Computed values

Compound & Space group & System & Theory & Remark & Result & experimental value \\
\hline
ScAsSe2Te & R3m & - & PBE+D3(BJ) & - & mass density 5.605 g/cc; average nearest-neighbor distance 2.713 angstrom; unit-cell parameter a 3.873 angstrom; c-axis length 27.73 angstrom; average distance from the As site to its 6 nearest neighbors 2.840 angstrom & - \\
ZrNi$_4$Sn & F-43m & - & rev-vdW-DF2 & - & mean density of states in a window of roughly ±0.2 eV centred on E$_F$ 1.006 states/eV per atom & - \\
CsCl-type CsI & - & - & PBEsol & - & ε$_s$ 8 & static permittivity 6.31 \\
ordered Hf$_{0.25}$Ti$_{0.75}$O$_2$ & Cmmm & - & GLLB-SC & - & theoretical smallest direct gap 4.085 eV & - \\
Ba$_2$TiSnSe$_6$ & P4/mmm & - & RPBE & doubtful & mean density of states in a window of roughly ±0.2 eV centred on E$_F$ 0.406 states/eV per atom & - \\
AgCuCr$_2$O$_4$ & C2/m & - & r²SCAN0 & - & theoretical E$_{gap}$ 4.1 eV & - \\
Li$_3$La & Pm-3m & - & PET-OMat-S (machine-learned potential) & - & V/N 27 Å³/atom & - \\
YScAlN$_3$ & C2/m & - & MACE-MPA-0 (machine-learned potential) & - & V/N 12 Å³/atom & - \\
SiO$_2$ & P2$_1$2$_1$2$_1$ & biaxial ε$_∥$ = +1.5%, (100) plane & non-SCC DFTB (tight binding) & - & V/N 14 Å³/atom & unstrained SiO2 (P212121): volume 15.57 Å³/atom (diffraction) \\
CoPtNi$_2$Si$_4$ & Pm & uniaxially strained by +2% along [001], zero transverse strain & optB88-vdW & - & theoretical E$_{gap}$ 0.0 eV & - \\
MoReSe$_3$Te & P3m1 & at a pressure of 3 GPa & LDA & - & net spin moment 0.0 μB per atom & - \\
CoNiAl$_2$ & P4/mmm & biaxial ε$_∥$ = +2.4%, (100) plane & PET-OMAD-S (machine-learned potential) & - & V/N 12 Å³/atom & - \\
FeTi$_2$S$_2$Se$_2$ & C2/m & - & PBEsol & - & V/N 16 Å³/atom & - \\
ordered Ta$_{0.5}$Nb$_{0.5}$As$_{0.5}$P$_{0.5}$ & Imm2 & biaxial ε$_∥$ = -2%, (001) plane & MACE-MPA-0 (machine-learned potential) & - & strain-induced change in total energy 17.04 meV per atom; mean in-plane stress (negative in compression) -8.447 GPa & - \\
ordered Ga$_{0.5}$In$_{0.5}$N & R-3m & - & PBEsol+D3(BJ) & - & theoretical smallest direct gap 0.646 eV & Ga0.5In0.5N (alloy, wurtzite, P63mc): band gap 1.75 eV (film, 295 K, optical absorption) \\
AuSn$_4$ & Ccce & uniaxial strain ∥ [001]: -1.2% & LDA & - & theoretical E$_{gap}$ 0.0 eV & - \\